## CdAs2 [P21/c]
r2SCAN+rVV10 results
compression modulus: 50 GPa

## SrPd2Ga2 [P4/nmm]
r²SCAN results
mass per unit volume: 7.33 g cm⁻³
energy relative to competing phases: 19 meV per atom
cohesive energy: 3.89 eV per atom
density of states at the Fermi level: 0.48 per eV per atom

## InMo3Te3 [P63/m], (21-30) surface
r2SCAN+rVV10 results
surface energy σ: 0.33 J m-2

## ordered W₀.₇₅Mo₀.₂₅ [Fm3̄m, cubic]
PBEsol results
calculated E_g: 0.00 eV

## La₆SbBr₈ [R3̄, rhombohedral], (0001) facet
r2SCAN+rVV10 results
surface energy σ: 0.11 J m-2

## Ag2C3S3 [P-1], (111) surface
the study of adsorption in HSE06+D4 (starting from r2SCAN's structures) results
remark: at this coverage
HSE06+D4 adsorption energy of hydrogen: -0.31 eV
HSE06+D4 adsorption energy difference ΔE_H* − ΔE_CO*: 0.24 eV

## Ba₂CuO₂Cl [R3̄m, rhombohedral]
r²SCAN results
magnetization M: 0.00 Bohr magnetons per atom

## CoGaSn [F-43m]
r²SCAN results
E_f: 0.00 eV per atom

## Mg₄₀Zn₇GeN₃₂ [Imm2, orthorhombic], (011) facet
r²SCAN results
surface energy σ: 1.03 J m-2

## Cd4TeSe3 [P-43m], interstitial H
r2SCAN+rVV10 results
relaxation volume of one H interstitial: 20.8 Å^3
net spin moment change of the simulation cell after inserting one hydrogen atom: 0.00 μ_B

## ordered Mg₁.₅Zn₀.₅Ag₃ [P4mm, tetragonal]
r²SCAN results
rigidity modulus: 27 GPa
Young's modulus (Y): 72 GPa

## LiAg₇Au₈F₃₂ [C2, monoclinic], spin-paired calculation
PBE0 results
E_f: -1.26 eV per atom

## CuInGeSe4 [I-4]
r2SCAN+rVV10 results
E_f: -0.44 eV per atom

## BiAlO3 [Pcca]
r2SCAN+rVV10 results
calculated E_g: 2.75 eV

## YAgGe [P6̄2m, hexagonal]
r²SCAN results
E_f: -0.72 eV per atom

## BiSc₃S₆ [P2₁/m, monoclinic]
r²SCAN results
E_f: -1.71 eV per atom

## SrNi₂Si₂N [I4/mmm, tetragonal]
r²SCAN results
E_f: -0.82 eV per atom

## Ba₂FeGe₂O₇ [P4̄2₁m, tetragonal]
r²SCAN results
equilibrium crystal shape (ECS) elongation: 1
flatness of the equilibrium crystal shape: 1.082
largest {hkl} Wulff area fraction: 94 %
Wulff-averaged surface energy: 0.59 J m-2
nanoparticle formation energy (size 5 nm): -2.225 eV per atom
sphericity of the Wulff shape: 0.87

## TaGe [P2₁3, cubic], (111) facet
PBEsol results
surface energy σ: 2.25 J m-2

## Ba₇Mo₄O₁₉ [C2/m, monoclinic]
HSE06 results
calculated smallest direct band-gap energy E_g,dir: 3.57 eV
calculated E_gap with SO coupling: 3.50 eV

## Cu2BeGeSe4 [I-4]
HSE06 results
calculated E_g: 1.38 eV

## Hg2BeTe3 [Cmc21], Sb on Te's site
r2SCAN+rVV10, against HSE06's band edges results
donor transition level below the conduction band minimum: 1.13 eV
defect acceptor level above the valence band edge: 0.09 eV
deepest defect level measured from the nearest band edge: 0.09 eV

## Mg2CdTeSe2 [Imm2]
G0W0@r2SCAN (with r2SCAN's spin-orbit coupling added) results
calculated min. direct gap (G0W0, incl. SOC): 2.89 eV
smallest vertical gap minus band gap by single-shot GW including spin-orbit effects: 0.00 eV

## Ba₃Tl₂ [I4/mmm, tetragonal]
rev-vdW-DF2 results
equilibrium crystal shape (ECS) elongation: 1
flatness of the equilibrium crystal shape: 1.59
largest {hkl} Wulff area fraction: 34 %
Wulff-averaged surface energy: 0.41 J m-2
nanoparticle formation energy (size 5 nm): -0.241 eV per atom
sphericity of the Wulff shape: 0.89

## Zr₃Mn₂Ga₆ [Pmmn, orthorhombic], (100) facet
r²SCAN results
surface energy σ: 1.65 J m-2

## Tl3(CO3)F [P63/m]
r²SCAN results
mass per unit volume: 7.82 g cm⁻³
energy relative to competing phases: 6 meV per atom
cohesive energy: 4.29 eV per atom

## Fe₈Ga [I4/mmm, tetragonal], (110) facet
r²SCAN results
surface energy σ: 2.16 J m-2

## ordered ThMg₁.₅Cd₀.₅ [P6₃/mmc, hexagonal], (112̄2) facet
r2SCAN+rVV10 results
E_vac − E_F: 3.52 eV

## InTa3O9 [P21/m], Hf on In's site
the study of a defect in HSE06 (with r2SCAN's lattice and size correction) results
donor level below the CBM (HSE06): 0.06 eV
min(E_T − E_V, E_C − E_T) for the deepest defect level in HSE06: 0.06 eV

## Ba₄BiFeO₈ [Cmmm, orthorhombic]
HSE06 results
calculated smallest direct band-gap energy E_g,dir: 2.21 eV

## TaSbO₄ [P1̄, triclinic]
r²SCAN results
calculated E_g: 3.00 eV
observed: TaSbO4 (Pna21): band gap 3.7 eV (powder, diffuse reflectance)

## ordered VW₀.₅Mo₀.₅ [Fm3̄m, cubic]
r²SCAN results
compression modulus: 248 GPa